{"formula": "cubic In2IrLi (110)", "sg": "#225", "xc": "r2SCAN meta-GGA", "electron work function [eV]": 4.26}
{"formula": "tetragonal Pd7Fe5 (001)", "sg": "#123", "xc": "r2SCAN meta-GGA", "specific surface energy [J/m2]": 1.72}
{"formula": "monoclinic Nb3N2", "sg": "#12", "xc": "r2SCAN meta-GGA", "density ρ [g/cc]": 8.21, "cohesive energy [eV atom⁻¹]": 6.79, "electronic density of states at the Fermi level N(EF) [per eV per atom]": 0.478}
{"formula": "Sc4CuS2", "sg": "Cmcm", "xc": "r2SCAN meta-GGA", "ΔHf [eV atom⁻¹]": -1.29}
{"formula": "monoclinic lanthanum nickel manganite (111)", "xc": "r2SCAN meta-GGA", "ionisation energy [eV]": 5.51}
{"formula": "xilingolite (Bi2Pb3S6)", "xc": "r²SCAN+rVV10", "density ρ [g/cc]": 7.09, "energy relative to the most stable decomposition products [meV/atom]": 4, "cohesive energy [eV atom⁻¹]": 3.54, "expt.": "density = 7.08 g/cm³ (xilingolite, directly measured)"}
{"formula": "monoclinic Ga2Ge2O7 (11-1)", "sg": "#15", "xc": "r2SCAN meta-GGA", "ionisation energy [eV]": 8.32}
{"formula": "Ba3Te4O11", "sg": "P-1", "xc": "HSE06 hybrid DFT", "theoretical band gap Eg [eV]": 4.53}
{"formula": "Bi3SbTe6", "sg": "P21/m", "xc": "r²SCAN+rVV10", "density ρ [g/cc]": 7.07, "energy relative to the most stable decomposition products [meV/atom]": 43, "cohesive energy [eV atom⁻¹]": 2.74}
{"formula": "rhombohedral Hf7Sr2O16", "sg": "#148", "xc": "HSE06 hybrid DFT", "theoretical smallest valence-to-conduction band separation at the same k-point [eV]": 6.34}
{"formula": "Cu2In2Te3S", "sg": "C2", "case": "interstitial Zn", "xc": "r²SCAN+rVV10, against HSE06's band edges", "donor ionization energy ΔED from the conduction band edge [eV]": 0.44, "ionisation energy of the defect's deepest level with respect to the closer band edge [eV]": 0.44}
{"formula": "fresnoite-type V3Rb2O8", "xc": "r²SCAN+U+rVV10", "ΔHf [eV atom⁻¹]": -2.44}
{"formula": "Ti4GeN2", "sg": "P63/mmc", "xc": "r2SCAN meta-GGA", "ΔHf [eV atom⁻¹]": -1.33}
{"formula": "monoclinic ThK4O4", "sg": "#12", "xc": "r²SCAN+rVV10", "net spin moment [μ_B/atom]": 0.00}
{"formula": "triclinic Ag5Se3", "sg": "#2", "xc": "r²SCAN+rVV10", "ΔHf [eV atom⁻¹]": -0.06}
{"formula": "orthorhombic CuGePSe", "sg": "#29", "xc": "a learned potential, on slabs that it relaxed and DFT didn't", "Wulff-averaged surface energy from slabs optimized by a machine learning interatomic potential without DFT relaxation [J/m2]": 0.62, "Wulff area fraction of the main facet family from slabs relaxed with a machine-learning potential but not with DFT [%]": 46, "equilibrium morphology flatness from MLFF-optimised slabs without DFT re-optimisation": 1.606, "elongation of the Wulff polyhedron based on surface slabs relaxed by a machine-learned force field instead of DFT": 1.22, "equilibrium morphology sphericity (slabs optimised by ML potential, not by DFT)": 0.84}
{"formula": "Ag2HgSiTeSe3", "sg": "P1", "xc": "HSE06 hybrid DFT", "theoretical band gap Eg [eV]": 1.58}
{"formula": "Sc5SbTe4", "sg": "R-3m", "case": "(01-12) surface", "xc": "r2SCAN meta-GGA", "Ead (intact H2, r2SCAN) [eV]": -0.23}
{"formula": "CaBi2Se4", "sg": "R-3m", "xc": "r²SCAN+rVV10", "G [GPa]": 22, "elastic modulus [GPa]": 56}
{"formula": "triclinic BeV40C16", "sg": "#1", "case": "nonmagnetic calculation", "xc": "r2SCAN meta-GGA", "ΔHf [eV atom⁻¹]": -0.42}
{"formula": "tetragonal AgNiTi4 (001)", "sg": "#123", "xc": "r2SCAN meta-GGA", "electron work function [eV]": 4.12}
{"formula": "Sc3SiC", "sg": "Pm-3m", "xc": "r²SCAN, for its lowest face", "surface energy [J/m2]": 1.40, "electron work function [eV]": 3.31}
{"formula": "monoclinic germanium phosphide", "xc": "r2SCAN meta-GGA", "atomic volume [A^3/atom]": 22.8, "expt.": "volume = 20.75 Å³/atom (90 K, diffraction)"}
{"formula": "Tm3InN", "sg": "Pm-3m", "case": "(110) surface", "xc": "r2SCAN meta-GGA", "electron work function [eV]": 2.87}